crystal; symmetry; case; theory; remark; result; measured
Fr4CuBr3; Cmmm, #65; -; r2SCAN; -; average volume per atom 52.0 A^3/atom; -
Zr2SnTiTe8; C2/m; -; v2-sregTM; -; computed bandgap 0.00 eV; -
AuNiCo6In4; P3m1, #156; using the AuAgCo6In4 cell parameters; PBEsol; -; "mean density of states in a window of roughly ±0.4 eV centred on EF 1.203 states/eV per atom; spin polarisation in the vicinity of the Fermi level -61.15 %; largest on-site spin moment 1.828 Bohr magnetons"; -
Mn2Rh5Cu; I4/mmm; -; PBEsol; not the ground state; "cell parameter a 5.311 Å; lattice parameter c 7.373 Å; density 10.99 g/cm³; ⟨dNN⟩ 2.631 Å; minimum first-shell coordination distance d_min of Cu 2.631 Å; longest Cu–neighbour distance in the first coordination sphere 2.655 Å"; -
RbZnP; P-6m2, #187; -; BEEF-vdW; -; computed Eg (direct) 0.705 eV; -
Hg2Sn2AsSb3; C2; -; r2SCAN; -; mean distance between the mercury site and the 4 closest atoms 2.780 Å; -
C6H4Br2O2Se; Pc; -; CHGNet 0.3.0+D3(BJ) (machine-learned potential); -; average volume per atom 13.5 A^3/atom; volume = 13.96 Å³/atom (120 K, diffraction)
PtAuAg10; Cm; +0.8% uniaxial strain along [010]; r2SCAN; -; "mean density of states in a window of roughly ±0.4 eV centred on EF 0.276 states/eV per atom; strain energy Es 0.460 meV atom⁻¹; uniaxial stress (+ tensile, − compressive) 1.095 GPa"; -